[LDA (VWN)] W2Pt2AlCu in P2_1/m, no. 11: density of states within about 0.4 eV of the Fermi energy = 0.542 states/eV per atom
[HSE] PtAl2 in I4/mmm, no. 139: theoretical energy band gap = 0.00 eV; vs measured: PtAl2 (Fm-3m): band gap = 0 eV (a metal, no gap)
[r2SCAN+rVV10] MoTlOCl4 in C2, no. 5, +3% uniaxial strain along [001], other dimensions held: max. atomic spin moment ms = 0.841 μB, E(ε) − E(0) = 2.257 meV per atom, σ_uniaxial (tensile > 0) = 1.181 GPa
[LDA] HfMo5 in Cmmm, no. 65: density of states within about 0.2 eV of the Fermi energy = 0.482 states/eV per atom
[SOGGA] Cs4MgCdPb2 in C2/m, no. 12 (remark: without LO-TO splitting): top zone-centre optical mode = 264 1/cm
[PET-OMAD-S (machine-learned potential)] gamma-Ge3N4 in Fd-3m: volume = 9.9 Å³/atom
[DSH] orthorhombic FeSi2, -1% biaxial strain in the (010) plane: theoretical energy band gap = 1.55 eV; vs measured: unstrained FeSi2 (beta (orthorhombic), Cmce): band gap = 0.81 eV (single crystal, 4 K, optical transmission)
[HSE06+D3] O1-NiO2, +2.25% shear strain between [11-20] and [1-100] (remark: doubtful): directional harmonic mean hole mass ⟨1/mh*⟩⁻¹ = 1.830 m_0
[r²SCAN] Sc4RhAu2Ga in R-3m, no. 166, at 6 GPa: volumetric change = -4.644 %
[LDA] LaMnPtGe2 in I-4m2, no. 119, -3% biaxial strain in the (001) plane: density of states within about 0.4 eV of the Fermi energy = 0.815 states/eV per atom, max. atomic spin moment ms = 1.538 μB, E(ε) − E(0) = 17.15 meV per atom, ⟨σ∥⟩ (tension positive) = -5.465 GPa
[AM05] Ti2VSi3 in Amm2, +1% biaxial strain in the (010) plane: density of states within about 0.2 eV of the Fermi energy = 0.638 states/eV per atom, E(ε) − E(0) = 1.883 meV per atom, ⟨σ∥⟩ (tension positive) = 2.253 GPa
[GGA-PBEsol] Hf3TaBi2As2 in P3m1, no. 156: single-crystal elastic constant C33 = 179.2 GPa, single-crystal elastic constant C44 = 106.8 GPa, ν_VRH = 0.296, longitudinal acoustic velocity (polycrystalline average) = 3.964 km/s, shear sound speed (polycrystalline) = 2.134 km/s, ΘD (elastic) = 255.5 K
[GGA-PBEsol] ZrNi2Si2 in I4/mmm, no. 139: density of states within about 0.2 eV of the Fermi energy = 0.581 states/eV per atom
[r²SCAN] PtSiS in Pca21: theoretical min. direct gap = 1.917 eV
[r²SCAN] LuYAsSb in R3m, no. 160: K0 = 74 GPa
[WC] LaLu2Co2B2O3 in I4/mmm, on the lattice of LaY2Co2B2O3: density of states within about 0.2 eV of the Fermi energy = 0.290 states/eV per atom